Calculated properties

| crystal | symmetry | experiment | theory | remark | static dielectric constant |
|---|---|---|---|---|---|
| aluminum arsenide (AlAs) | - | static permittivity = 10.06 (300 K, derived from the measured refractive index) | PBE | - | 11.6 |
| MgCd$_{3}$Zn$_{2}$S$_{6}$ | No. 5 | - | PBEsol | - | 9.0 |
| Na3SbS4 | I-43m | - | r²SCAN | - | 14.6 |
| LaY$_{2}$AlO$_{6}$ | No. 146 | - | PBEsol | - | 20.1 |
| Li4H3ZnN3 | Imm2 | - | PBE | - | 11.9 |
| Ba$_{2}$BiSbO$_{4}$Cl$_{2}$ | No. 38 | - | PBEsol | - | 12.5 |
| Na$_{2}$CoAlO$_{4}$ | No. 12 | - | PBEsol | doubtful | 9.1 |
| Li$_{7}$AgAuN$_{3}$ | No. 160 | - | PBE | doubtful | 14.7 |
| ScIn$_{2}$AlO$_{6}$ | No. 146 | - | PBEsol | - | 14.9 |
| Li$_{2}$TaNbO$_{6}$ | No. 146 | - | PBEsol | - | 40.9 |
| Ga$_{3}$AsP$_{2}$O$_{12}$ | No. 5 | - | PBEsol | - | 6.1 |
| fluorite MgF2 | Fm-3m | MgF2 (phase not stated): static permittivity = 5.5 (radar frequency) | PBE | - | 10.7 |